Simulation summary

Q: What does HSEsol give for Cs$_2$AgSbCl$_6$ double perovskite [Fm-3m]?
A: The atomic volume is 29.7 Å^3/atom.
Experiment gives it a volume of 30.32 Å³/atom (213 K, diffraction).

Task: estimate the HSE result for CsNaTe [P4/nmm].
Answer: calculated E$_{gap}$ 2.90 eV

Q: What does r²SCAN give for K$_3$NaPd$_2$Te$_4$ [Pmm2]?
A: The atomic volume is 31.5 Å^3/atom.

Q: What does r²SCAN+rVV10 give for SrAgSF [P4bm]?
A: The atomic volume is 18.6 Å^3/atom.

Task: estimate the r²SCAN result for perovskite RbPdF$_3$.
Answer: net magnetization 0.00 μB per atom

Q: What does r²SCAN give for TiNiAl [P-62m]?
A: The theoretical density is 5.33 g/cm^3, the energy relative to competing phases is -4 meV per atom, the atomisation energy per atom is 4.89 eV/atom and the DOS at E$_F$ is 0.53 per eV per atom.

Task: estimate the r²SCAN+rVV10 result for Cl3 Rb1 Sr1 [Pnma].
Answer: ΔH$_f$ -2.68 eV/atom

Q: What does DD-r²SCANH with spin-orbit coupling give for Fr$_2$KYCl$_6$ [I4/m]?
A: The excess of the smallest direct bandgap over the fundamental bandgap at the DD-r2SCANH level is 0.01 eV.